Calculated properties

PET-OMat-S (machine-learned potential) predicts that M'-LuTaO4 (#13) (+2.4% (100) biaxial strain) has a V/N of 12.9 A^3/atom. In the lab, unstrained LuTaO4 (P2/c) shows a volume of 11.92 Å³/atom (diffraction). r2SCAN gives BaMg2O3 (#71) a V/N of 13.2 A^3/atom. PET-MAD-S 1.6 (machine-learned potential) predicts that Cu2MgGeTe4 (#82) has a V/N of 28.5 A^3/atom. PET-OMAD-S (machine-learned potential) predicts that InN (#160) has a V/N of 15.5 A^3/atom. Experiment gives InN (P63mc) a volume of 15.39 Å³/atom (diffraction). PET-OMat-S (machine-learned potential) predicts that HfTiZn4Al2 (#187) has a V/N of 16.5 A^3/atom. r²SCAN+SOC predicts that CsKMg2As2 (#99) has a V/N of 29.5 A^3/atom. r2SCAN gives HgBr3 (#5) (remark: doubtful: it relaxed to a cell whose proportions differ from the given one's by over 8%) a V/N of 35.1 A^3/atom. r2SCAN gives Li2InBiCl6 (#148) a V/N of 29.0 A^3/atom. PET-OMat-S (machine-learned potential) predicts that α-NaN3 has a V/N of 15.2 A^3/atom. r2SCAN predicts that Ba2TaSnO6 (#123) (at 16 GPa) has a V/N of 13.0 A^3/atom. LDA predicts that Ba2Ge (Fm-3m) has a V/N of 39.3 A^3/atom. Measurements on Ba2Ge (Pnma) find a volume of 38.42 Å³/atom (diffraction). PET-MAD-S 1.6 (machine-learned potential) predicts that Mg2Cu6B (Fm-3m) has a V/N of 12.5 A^3/atom.